DFT results

With PET-OMat-S (machine-learned potential), we obtain for Ni6InGaN (P4/nmm) a Voigt–Reuss–Hill shear modulus of 53.41 GPa, a VRH-averaged elastic modulus E of 144.9 GPa, a highest phonon frequency at q = 0 for the cell used in the calculation of 564.8 1/cm, an energy per atom referenced to the F-43m atomic arrangement of -15.57 meV atom⁻¹, a ν (Hill average) of 0.357 and an aggregate compressional wave velocity V_P of 5.225 km s⁻¹.
With PBEsol, we obtain for BaBiCuS3 (Cmcm) (remark: doubtful) an average electron effective mass of 0.38 m₀.
Calculations on NbTe2 (P63/mmc) (+2% biaxial strain in the (0001) plane, other dimensions held) with r2SCAN+D3(BJ) yield a density of states N(E) averaged over approximately E_F ± 0.4 eV of 0.666 states/eV per atom, an energy relative to the unstrained structure of 8.581 meV atom⁻¹ and a mean biaxial stress (tension positive) of 2.654 GPa.
Calculations on Sc4AsP3S8Se8 (C2) with PBEsol yield a heat of formation of -0.72 eV per atom.
With LDA, we obtain for CaMgPH (R-3m) a calculated lowest direct bandgap of 2.176 eV.
With SevenNet-0 (machine-learned potential), we obtain for Y3Co7Pt2 (R-3m) a single-crystal elastic constant C44 of 33.29 GPa, a ν (Hill average) of 0.393, an aggregate compressional wave velocity V_P of 4.046 km s⁻¹, a transverse wave speed c_T in a polycrystalline solid of 1.698 km s⁻¹ and an elastic Debye temperature θ_D of 231.3 K.
Calculations on Mg2Cd5Te7 (R3m) (+1.5% equibiaxial strain in (0001)) with HSE06 yield a calculated lowest direct bandgap of 1.730 eV, an energy relative to the unstrained structure of 3.105 meV atom⁻¹ and a mean biaxial stress (tension positive) of 1.047 GPa.
Calculations on Sc2FeSn4Ge2 (I4/mmm) with r2SCAN yield an incompressibility of 81 GPa.
Calculations on MnCo2Ge (Fm-3m) ((111)-plane biaxial strain: +2%, cell clamped out of plane) with PBEsol yield a calculated band gap of 0.00 eV. As measured, unstrained MnCo2Ge (L21 Heusler, Fm-3m) has a band gap of 0 eV (metallic, no gap).
With LDA, we obtain for ZnGa2GeO6 (P-6m2) an atomic volume of 10.5 A^3/atom.
Calculations on NbV3 (P4/nmm) (on the lattice of HfV3) with PBEsol yield an average nearest-neighbor distance of 2.640 Å and an average nearest-neighbor distance at the 13-coordinate Nb site of 2.944 Å.
Calculations on C10H10O4Te2 (P-1) (at 1.5 GPa) with r2SCAN+D4+SOC (remark: doubtful: the cell may not be fully relaxed) yield an average electron effective mass of 1.38 m₀.